We ran SCAN on GaAl3Sb2As2 [No. 6] (remark: doubtful: it includes the strain energy of another functional's geometry) and found that its excess enthalpy over a mechanical mixture of Pm GaAl3Sb4 and Pm GaAl3As4 is 24.79 meV per atom.

When a sheet of InAlSeTe [P3m1] (1 layer) is calculated with optB88-vdW (remark: doubtful), the E_vac − E_CBM is 4.4 eV.

When a neutral vacancy on the C sublattice in a sheet of LaCI (24 atoms/cell) is calculated with DFT-PBEsol, the thickness between the outermost atoms is 7.352 angstrom, the average outward movement of the atoms coordinating the defect site is -0.632 angstrom and the max. displacement of host atoms is 0.632 angstrom.

We ran DFT-PBEsol on the zirconium(IV) sulfide(100) surface [No. 29] (12.8 Å thick film) and found that its E_vac − E_CBM is 3.1 eV.

When ordered LiBr0.5Cl0.5 [No. 123] is calculated with DFT-PBEsol, the V/N is 18 Å³ per atom.

When a neutral In interstitial in Ti4InAlC2 [No. 187] (32-atom simulation cell, with respect to the elemental phases) is calculated with DFT-PBE, the E_f is 2.0 eV.

When the (110) surface of Nb4PBr [P4mm] (9.5 Å film) is calculated with DFT-PBE, the work function is 4.2 eV.

We ran DFT-PBE on a neutral Cu interstitial in ordered NbAs0.5P0.5 [No. 44] (36 atoms/cell) (remark: doubtful: the average over energy may be far from the value at the Fermi level itself, and can even change the other way) and found that its N(E) within ~0.4 eV of EF is 0.285 states/eV per atom.

When ordered W0.6Mo0.4 [No. 139] is calculated with DFT-PBE (remark: doubtful), the N(E) within ~0.4 eV of EF is 0.522 states/eV per atom.

When beta-germanium(IV) nitride [No. 176] is calculated with DFT-PBE, the density is 5.104 g cm⁻³, the average nearest-neighbour interatomic distance is 1.854 angstrom, the a is 8.130 angstrom, the cell length c is 3.114 angstrom and the average bond length from Ge to its 4 closest atoms is 1.857 angstrom. Experimentally, it has a = 8.038, c = 3.074 Å (powder). Experimentally, Ge3N4 (rhombohedral, R-3) has a density of 5.29 g/cm³ (X-ray).

We ran DFT-r2SCAN on a neutral vacancy on the Ba sublattice in matlockite-type BaFCl [No. 129] (24-atom simulation cell, with respect to the elemental phases) and found that its E_f is 12.5 eV.

When the TiGeSi(010) surface [No. 43] (10.7 Å thick film) is calculated with WC, the N(E) within ~0.2 eV of EF is 0.647 states/eV per atom.